Calculated properties

Calculations on tetragonal TiHfPb2O6 (space group P4mm, tetragonal) with DFT (PBEsol) yield an a of 5.630 Å, a cell parameter along the c axis of 4.188 Å, a density ρ of 9.215 g/cm3 and an average distance from each atom to its closest neighbor of 2.045 Å.
With DFT (PBEsol), we obtain for rhombohedral TaTiC2 (space group R-3m, rhombohedral) (+2% uniaxial strain parallel to [0001]) an a of 3.083 Å, a cell parameter along the c axis of 15.42 Å, a density ρ of 9.923 g/cm3, an average distance from each atom to its closest neighbor of 2.189 Å, a shortest Ta–neighbor distance in the first coordination shell of 2.208 Å and a maximum first-shell bond length around tantalum of 2.208 Å.
With DFT (PBEsol), we obtain for rhombohedral Zn4Mg4S5Se3 (space group R3m, rhombohedral) an a of 3.954 Å, a cell parameter along the c axis of 78.24 Å, a density ρ of 3.556 g/cm3 and an average distance from each atom to its closest neighbor of 2.392 Å.
Calculations on Nb2O5 (space group Pmmn) with DFT (PBEsol) yield an a of 3.819 Å, a cell parameter along the b axis of 12.89 Å, a cell parameter along the c axis of 3.952 Å, a density ρ of 4.536 g/cm3, an average distance from each atom to its closest neighbor of 1.860 Å and a shortest Nb–neighbor distance in the first coordination shell of 1.786 Å. In the lab, Nb2O5 (phase not stated) shows a density of 4.47 g/cm³ (given as specific gravity).
Calculations on cubic Cd4Te3Se (space group P-43m, cubic) with DFT-LDA yield an a of 6.324 Å, a density ρ of 5.985 g/cm3, an average distance from each atom to its closest neighbor of 2.691 Å, a shortest Se–neighbor distance in the first coordination shell of 2.642 Å and a maximum first-shell bond length around selenium of 2.642 Å.
Calculations on YSc2Ga2N5 (space group Imm2) (+1.6% uniaxial strain along [001]) with DFT (r2SCAN) yield an a of 3.165 Å, a cell parameter along the b axis of 4.542 Å, a cell parameter along the c axis of 16.02 Å, a density ρ of 5.600 g/cm3, an average distance from each atom to its closest neighbor of 2.177 Å and a shortest Y–neighbor distance in the first coordination shell of 2.273 Å.
Calculations on La2ZnSiO6 (space group P4/mmm) with DFT (PBEsol) yield an a of 3.818 Å, a cell parameter along the c axis of 7.650 Å, a density ρ of 6.957 g/cm3 and an average distance from each atom to its closest neighbor of 1.987 Å.
Calculations on orthorhombic CoRhFe2 (space group Cmcm, orthorhombic) (+1.5% equibiaxial strain in (001)) with DFT (PBE) yield an a of 5.951 Å, a cell parameter along the b axis of 8.435 Å, a cell parameter along the c axis of 4.076 Å, a density ρ of 8.880 g/cm3, an average distance from each atom to its closest neighbor of 2.497 Å and a shortest Rh–neighbor distance in the first coordination shell of 2.557 Å.
Calculations on WRe7 (space group Pmmm) (-1.5% uniaxial strain along [100]) with DFT (PBEsol) yield an a of 2.712 Å, a cell parameter along the b axis of 5.523 Å, a cell parameter along the c axis of 7.843 Å, a density ρ of 21.02 g/cm3, an average distance from each atom to its closest neighbor of 2.712 Å and a shortest W–neighbor distance in the first coordination shell of 2.712 Å.
With DFT (PBEsol), we obtain for monoclinic MoWO6 (space group P2_1, monoclinic) an a of 3.901 Å, a cell parameter along the b axis of 7.583 Å, a cell parameter along the c axis of 7.398 Å, a density ρ of 5.702 g/cm3, an average distance from each atom to its closest neighbor of 1.777 Å and a conventional unit-cell parameter β of 90.04 °.
With DFT (PBEsol), we obtain for In8P7As (space group Fmm2) (-1% biaxial strain in the (001) plane) an a of 8.270 Å, a cell parameter along the b axis of 16.54 Å, a cell parameter along the c axis of 11.94 Å, a density ρ of 4.922 g/cm3, an average distance from each atom to its closest neighbor of 2.543 Å and a shortest In–neighbor distance in the first coordination shell of 2.537 Å.
Calculations on rhombohedral Sc2YLaO6 (space group R32, rhombohedral) (P = 2 GPa) with DFT (PBE) yield an a of 5.708 Å, a cell parameter along the c axis of 13.76 Å, a density ρ of 5.308 g/cm3, an average distance from each atom to its closest neighbor of 2.124 Å, a shortest Sc–neighbor distance in the first coordination shell of 2.077 Å and a maximum first-shell bond length around scandium of 2.106 Å.
With DFT-LDA, we obtain for tetragonal Ti2LaKO6 (space group P4/mmm, tetragonal) (-1% equibiaxial strain in (001)) an a of 3.847 Å, a cell parameter along the c axis of 7.670 Å, a density ρ of 5.411 g/cm3, an average distance from each atom to its closest neighbor of 2.061 Å, a shortest La–neighbor distance in the first coordination shell of 2.606 Å and a maximum first-shell bond length around lanthanum of 2.744 Å.
Calculations on a 2D sheet of SnPbO2 with DFT (PBEsol) yield an a of 4.085 Å, a cell parameter along the b axis of 10.99 Å, an average distance from each atom to its closest neighbor of 2.209 Å and a vertical distance between the top and bottom atoms of 2.407 Å.
Calculations on orthorhombic Zn7SSe6 (space group Imm2, orthorhombic) (-1.2% uniaxial strain parallel to [100]) with DFT (PBEsol) yield an a of 3.912 Å, a cell parameter along the b axis of 27.72 Å, a cell parameter along the c axis of 5.634 Å, a density ρ of 5.237 g/cm3, an average distance from each atom to its closest neighbor of 2.402 Å and a shortest S–neighbor distance in the first coordination shell of 2.331 Å.
Calculations on monoclinic GaCuSSe (space group Cc, monoclinic) with DFT (PBEsol) yield an a of 7.706 Å, a cell parameter along the b axis of 7.707 Å, a cell parameter along the c axis of 6.623 Å, a density ρ of 5.051 g/cm3, an average distance from each atom to its closest neighbor of 2.311 Å and a conventional unit-cell parameter β of 125.2 °.
With DFT (PBE), we obtain for L12 Pd3La (space group Pm-3m, cubic) an a of 4.231 Å, a density ρ of 10.05 g/cm3 and an average distance from each atom to its closest neighbor of 2.991 Å. When it is measured, a = 4.228 Å (diffraction).
With DFT (PBEsol), we obtain for rhombohedral TiHf3N4 (space group R-3m, rhombohedral) (+2% equibiaxial strain in (0001)) an a of 3.199 Å, a cell parameter along the c axis of 30.07 Å, a density ρ of 11.95 g/cm3, an average distance from each atom to its closest neighbor of 2.223 Å, a shortest Ti–neighbor distance in the first coordination shell of 2.194 Å and a maximum first-shell bond length around titanium of 2.194 Å.
Calculations on m-ZrO2 (-1.5% uniaxial strain parallel to [010]) with DFT (PBEsol) yield an a of 5.163 Å, a cell parameter along the b axis of 5.133 Å, a cell parameter along the c axis of 5.340 Å, a density ρ of 5.871 g/cm3, an average distance from each atom to its closest neighbor of 2.072 Å and a shortest Zr–neighbor distance in the first coordination shell of 2.037 Å. When ZrO2 (P21/c) is measured, a = 5.147, b = 5.204, c = 5.313 Å (X-ray powder diffraction, on the paper's own axes). When unstrained ZrO2 (baddeleyite, P21/c) is measured, the density is 5.85 g/cm³.
Calculations on CuPt-ordered In2SbAs (space group R3m, rhombohedral) (-1.2% equibiaxial strain in (0001)) with DFT (PBEsol) yield an a of 4.407 Å, a cell parameter along the c axis of 22.05 Å, a density ρ of 5.727 g/cm3, an average distance from each atom to its closest neighbor of 2.675 Å, a shortest Sb–neighbor distance in the first coordination shell of 2.760 Å and a maximum first-shell bond length around antimony of 2.820 Å.
With DFT (PBE), we obtain for orthorhombic Ti4CN3 (space group Cmmm, orthorhombic) (-1% equibiaxial strain in (100)) an a of 6.075 Å, a cell parameter along the b axis of 8.453 Å, a cell parameter along the c axis of 2.984 Å, a density ρ of 5.320 g/cm3, an average distance from each atom to its closest neighbor of 2.109 Å and a shortest C–neighbor distance in the first coordination shell of 2.096 Å.
With DFT (PBE), we obtain for Ruddlesden–Popper Ti2Sr3O7 an a of 3.938 Å, a cell parameter along the c axis of 20.50 Å, a density ρ of 4.916 g/cm3, an average distance from each atom to its closest neighbor of 2.128 Å, a shortest Sr–neighbor distance in the first coordination shell of 2.502 Å and a maximum first-shell bond length around strontium of 2.791 Å. Experimentally, it has a = 3.9 Å (Ruddlesden-Popper n=2).
Calculations on hexagonal NiHf5Sb3 (space group P6_3/mcm, hexagonal) with DFT (PBE) yield an a of 8.564 Å and a cell parameter along the c axis of 5.735 Å. When it is measured, a = 8.469, c = 5.715 Å (Hf5Sn3Cu type).
With DFT (PBEsol), we obtain for trigonal ZnCd5O6 (space group P-3m1, trigonal) an a of 3.267 Å, a cell parameter along the c axis of 16.13 Å, a density ρ of 8.056 g/cm3, an average distance from each atom to its closest neighbor of 2.303 Å, a shortest Zn–neighbor distance in the first coordination shell of 2.196 Å and a maximum first-shell bond length around zinc of 2.196 Å.
With DFT (PBE), we obtain for tetragonal Cr4ZrSi2 (space group P4_2/mnm, tetragonal) an a of 6.860 Å and a cell parameter along the c axis of 4.030 Å.
With DFT (PBE), we obtain for B2 AlPd (space group Pm-3m, cubic) an a of 3.076 Å, a density ρ of 7.608 g/cm3, an average distance from each atom to its closest neighbor of 2.664 Å, a shortest Al–neighbor distance in the first coordination shell of 2.664 Å and a maximum first-shell bond length around aluminum of 2.664 Å. Experimentally, it has a = 3.036 Å (β) and a density of 7.812 g/cm³ (cubic, phase stable above 1128 K, X-ray).
With DFT (PBE), we obtain for orthorhombic TiZrBa2O6 (space group Pmm2, orthorhombic) an a of 4.137 Å, a cell parameter along the b axis of 8.173 Å, a cell parameter along the c axis of 4.218 Å, a density ρ of 5.934 g/cm3, an average distance from each atom to its closest neighbor of 2.150 Å and a shortest O–neighbor distance in the first coordination shell of 1.810 Å.
Calculations on trigonal Mo3W2HfN6 (space group P-3m1, trigonal) (P = 8 GPa) with DFT (PBEsol) yield an a of 2.837 Å, a cell parameter along the c axis of 17.07 Å, a density ρ of 12.81 g/cm3, an average distance from each atom to its closest neighbor of 2.156 Å, a shortest Mo–neighbor distance in the first coordination shell of 2.143 Å and a maximum first-shell bond length around molybdenum of 2.179 Å.
Calculations on trigonal Zn2CdS2Se (space group P3m1, trigonal) (-1.2% equibiaxial strain in (0001)) with DFT (PBEsol) yield an a of 3.885 Å, a cell parameter along the c axis of 9.931 Å, a density ρ of 4.941 g/cm3, an average distance from each atom to its closest neighbor of 2.380 Å, a shortest S–neighbor distance in the first coordination shell of 2.320 Å and a maximum first-shell bond length around sulfur of 2.498 Å.
Calculations on a 2D sheet of GeBi2Te4 with DFT (PBEsol) yield an a of 4.264 Å, an average distance from each atom to its closest neighbor of 3.001 Å and a vertical distance between the top and bottom atoms of 11.13 Å.
With DFT (PBEsol), we obtain for monoclinic Al5GaP6 (space group Cm, monoclinic) (+3% equibiaxial strain in (100)) an a of 16.36 Å, a cell parameter along the b axis of 3.982 Å, a cell parameter along the c axis of 7.963 Å, a density ρ of 2.576 g/cm3, an average distance from each atom to its closest neighbor of 2.389 Å and a shortest Al–neighbor distance in the first coordination shell of 2.388 Å.
Calculations on MgMnC2O6 (space group R-3) with PBE+U yield an a of 4.761 Å and a cell parameter along the c axis of 15.52 Å.